Formula  Space group  System  Theory  Remark  Result  observed
WCu5  R-3c  -  WC  -  calculated E<sub>g</sub> 0.0 eV  -
cinnabar mercury telluride  -  -  GW (G₀W₀@LDA)  -  calculated E<sub>g</sub> 0.6 eV  HgTe (F-43m): band gap 0 eV (a semimetal, at an unstated temperature)
BaCeO<sub>2</sub>F<sub>2</sub>  R3m  +1% biaxial strain in the (10-10) plane, other dimensions held  PET-OMat-S (machine-learned potential)  -  E(ε) − E(0) 1.928 meV atom⁻¹; half-trace of the in-plane stress tensor (compression negative) 1.754 GPa  -
BaCaSn<sub>2</sub>O<sub>6</sub>  P4/mmm  -  PBEsol+D3(BJ)  -  calculated E<sub>g</sub> 1.2 eV  -
Li<sub>4</sub>SrSe<sub>2</sub>Br<sub>2</sub>  P4/mmm  -  PET-OMAD-S (machine-learned potential)  -  formation energy from the elements -1.5 eV per atom  -
TaCo<sub>2</sub>  Fd-3m  -  r²SCAN  -  density of states within about 0.2 eV of the Fermi energy 0.811 states/eV per atom; spin polarization P close to the Fermi level 17.47 %; maximum spin magnetic moment on a single atom 1.438 Bohr magnetons  -
SrCo<sub>4</sub>Zn<sub>2</sub>  I4/mcm  -  GGA-PBE  -  unit-cell edge length a 7.760 Å; unit-cell edge length c 7.331 Å  -
WFeCu2Sb2  P4mm  +4.5% uniaxial strain along [110], other dimensions held  PET-OMat-S (machine-learned potential)  -  E(ε) − E(0) 18.83 meV atom⁻¹; uniaxial tensile stress (negative in compression) 7.669 GPa  -
SC16 GaAs  Pa-3  -  GFN1-xTB (tight binding)  -  average volume per atom 22 Å³/atom  GaAs (F-43m): volume 22.59 Å³/atom (diffraction)
GaAlP<sub>2</sub>  P3m1  -1.2% biaxial strain in the (11-20) plane  GGA-PBEsol  -  harmonic mean of the directional hole effective masses 0.320 m₀  -
akimotoite (magnesium metasilicate)  R-3  -  GGA-PBEsol  without LO-TO splitting  maximum zone-center phonon frequency (no LO-TO splitting) 776 1/cm  highest zone-centre phonon 802 cm⁻¹ (powder, 293 K, Raman spectroscopy)
Zr2N  P42/mnm  +2.4% uniaxial strain along [001]  r²SCAN  -  average transverse strain -0.539 %  -
cubic perovskite KMgF3  Pm-3m  -0.5% biaxial strain in the (110) plane  SevenNet-l3i5+D3(BJ) (machine-learned potential)  -  E(ε) − E(0) 0.298 meV atom⁻¹; half-trace of the in-plane stress tensor (compression negative) -0.752 GPa  -
lutetium scandate (LuScO<sub>3</sub>)  P2/m  -  GGA-PBE  -  formation energy from the elements -3.5 eV per atom  -
Pb<sub>2</sub>ZrTaO<sub>6</sub>  P4/mmm  at 12 GPa  GGA-PBEsol  -  average volume per atom 13 Å³/atom  -
InGa<sub>2</sub>AlO<sub>6</sub>  R3  -  GGA-PBEsol  -  electron effective mass 0.25 m₀  -